Simulation summary

compound & symmetry & method & volume per atom [Å³ per atom] & lab value \\
\hline
TaAg2 & Cmcm & SOGGA & 16.6 & - \\
orthorhombic Ge (germanium) & Cmmm, orthorhombic & AM05 & 18.4 & Ge (Fd-3m): volume 22.64 Å³/atom (298 K, diffraction) \\